Calculated properties

ZnCdMg2O4 (#99) / MACE-MPA-0 (machine-learned potential) / elastic tensor component C44 57.98 GPa / Poisson's ratio (Hill) 0.325 / longitudinal acoustic velocity (polycrystalline average) 5.823 km s⁻¹ / transverse sound velocity vt of the polycrystalline aggregate 2.967 km s⁻¹ / elastic Debye temperature θD 443.7 K
RuNi3Si4 (R3) / SevenNet-0 (machine-learned potential) / elastic tensor component C44 33.92 GPa / Poisson's ratio (Hill) 0.410 / longitudinal acoustic velocity (polycrystalline average) 5.742 km s⁻¹ / transverse sound velocity vt of the polycrystalline aggregate 2.247 km s⁻¹ / elastic Debye temperature θD 331.8 K
ZrSSe (#160) / GGA-PBE (remark: doubtful: differences from other cells or methods may come from unequal k-meshes, smearings or other settings) / elastic tensor component C44 21.27 GPa
TiSiC2 (#186) / PET-OMAD-S (machine-learned potential) / elastic tensor component C44 49.82 GPa / Poisson's ratio (Hill) 0.309 / longitudinal acoustic velocity (polycrystalline average) 8.926 km s⁻¹ / transverse sound velocity vt of the polycrystalline aggregate 4.692 km s⁻¹ / elastic Debye temperature θD 689.4 K
SnSiO4 (I41md) / MACE-MPA-0+D3(BJ) (machine-learned potential) / elastic tensor component C44 107.9 GPa / Poisson's ratio (Hill) 0.320 / longitudinal acoustic velocity (polycrystalline average) 7.675 km s⁻¹ / transverse sound velocity vt of the polycrystalline aggregate 3.953 km s⁻¹ / elastic Debye temperature θD 609.0 K
TlAlSb2 (P-4m2) / MACE-MPA-0+D3(BJ) (machine-learned potential) / elastic tensor component C44 22.55 GPa / Poisson's ratio (Hill) 0.354 / longitudinal acoustic velocity (polycrystalline average) 3.491 km s⁻¹ / transverse sound velocity vt of the polycrystalline aggregate 1.660 km s⁻¹ / elastic Debye temperature θD 174.1 K
Zr2Mo2C3N (#166) / PET-MAD-S 1.6 (machine-learned potential) / elastic tensor component C44 101.7 GPa
Zn2CdMg3Te6 (#156) / MACE-MPA-0+D3(BJ) (machine-learned potential) / elastic tensor component C44 11.35 GPa / Poisson's ratio (Hill) 0.359 / longitudinal acoustic velocity (polycrystalline average) 3.681 km s⁻¹ / transverse sound velocity vt of the polycrystalline aggregate 1.726 km s⁻¹ / elastic Debye temperature θD 182.2 K
Ni2ZnGe (Fm-3m) / GGA-PBEsol / elastic tensor component C44 83.51 GPa / Poisson's ratio (Hill) 0.393
Ga2InBAs4 (#156) / GFN1-xTB (tight binding) / elastic tensor component C44 22.80 GPa / Poisson's ratio (Hill) 0.338 / Vickers hardness predicted by an empirical model 3.994 GPa / longitudinal acoustic velocity (polycrystalline average) 4.460 km s⁻¹ / transverse sound velocity vt of the polycrystalline aggregate 2.205 km s⁻¹ / elastic Debye temperature θD 264.8 K
face-centered cubic Pt / GGA-PBEsol / elastic tensor component C44 76.56 GPa [observed: C44 = 76.5 GPa (single crystal, 300 K)]
InGaAl2S6 (R3) / MACE-MPA-0 (machine-learned potential) / elastic tensor component C44 23.31 GPa / Poisson's ratio (Hill) 0.342 / longitudinal acoustic velocity (polycrystalline average) 5.810 km s⁻¹ / transverse sound velocity vt of the polycrystalline aggregate 2.846 km s⁻¹ / elastic Debye temperature θD 356.0 K
ordered HgS0.5Se0.5 (#160), using the Cd2SSe cell parameters / GGA-PBEsol / elastic tensor component C44 11.28 GPa / Poisson's ratio (Hill) 0.401 / longitudinal acoustic velocity (polycrystalline average) 3.180 km s⁻¹ / transverse sound velocity vt of the polycrystalline aggregate 1.292 km s⁻¹ / elastic Debye temperature θD 146.1 K
VSc7 (#187) / PET-OMat-S (machine-learned potential) / elastic tensor component C44 25.98 GPa / Poisson's ratio (Hill) 0.336 / longitudinal acoustic velocity (polycrystalline average) 5.022 km s⁻¹ / transverse sound velocity vt of the polycrystalline aggregate 2.497 km s⁻¹ / elastic Debye temperature θD 292.6 K
HfBa3O5 (#140) / SevenNet-l3i5 (machine-learned potential) / elastic tensor component C44 33.36 GPa / Poisson's ratio (Hill) 0.284 / longitudinal acoustic velocity (polycrystalline average) 3.877 km s⁻¹ / transverse sound velocity vt of the polycrystalline aggregate 2.129 km s⁻¹ / elastic Debye temperature θD 262.6 K
ThC (#225), using the ThN cell parameters / r²SCAN / elastic tensor component C44 77.53 GPa / Poisson's ratio (Hill) 0.304 / longitudinal acoustic velocity (polycrystalline average) 5.094 km s⁻¹ / transverse sound velocity vt of the polycrystalline aggregate 2.705 km s⁻¹ / elastic Debye temperature θD 348.1 K [observed: unstrained ThC (Fm-3m): Debye temperature = 262 K (calorimetric, heat capacity)]
Ru2NbTi (#123) / MACE-MPA-0 (machine-learned potential) / elastic tensor component C44 57.51 GPa / Poisson's ratio (Hill) 0.352 / longitudinal acoustic velocity (polycrystalline average) 5.840 km s⁻¹ / transverse sound velocity vt of the polycrystalline aggregate 2.788 km s⁻¹ / elastic Debye temperature θD 376.3 K
ordered RuGe0.25Si0.75 (#146) / MACE-MPA-0 (machine-learned potential) / elastic tensor component C44 97.07 GPa / Poisson's ratio (Hill) 0.240 / longitudinal acoustic velocity (polycrystalline average) 6.041 km s⁻¹ / transverse sound velocity vt of the polycrystalline aggregate 3.533 km s⁻¹ / elastic Debye temperature θD 489.2 K
Ti2LaNaO6 (#123) / SevenNet-l3i5 (machine-learned potential) / elastic tensor component C44 76.68 GPa
ZnCuO2 (#156) / SevenNet-0 (machine-learned potential) / elastic tensor component C44 21.27 GPa / Poisson's ratio (Hill) 0.409 / longitudinal acoustic velocity (polycrystalline average) 5.325 km s⁻¹ / transverse sound velocity vt of the polycrystalline aggregate 2.086 km s⁻¹ / elastic Debye temperature θD 307.1 K
Co2TaTi (#123) / EAM (force field) / elastic tensor component C44 106.9 GPa / Poisson's ratio (Hill) 0.359 / longitudinal acoustic velocity (polycrystalline average) 4.472 km s⁻¹ / transverse sound velocity vt of the polycrystalline aggregate 2.099 km s⁻¹ / elastic Debye temperature θD 291.7 K
GaSc2YN4 (#139) / SevenNet-l3i5 (machine-learned potential) / elastic tensor component C44 114.2 GPa / Poisson's ratio (Hill) 0.256 / longitudinal acoustic velocity (polycrystalline average) 8.005 km s⁻¹ / transverse sound velocity vt of the polycrystalline aggregate 4.587 km s⁻¹ / elastic Debye temperature θD 661.7 K
GaInNAs (#160) / PET-MAD-S 1.6 (machine-learned potential) / elastic tensor component C44 34.63 GPa
PtOTe (#156) / rev-vdW-DF2 / elastic tensor component C44 12.42 GPa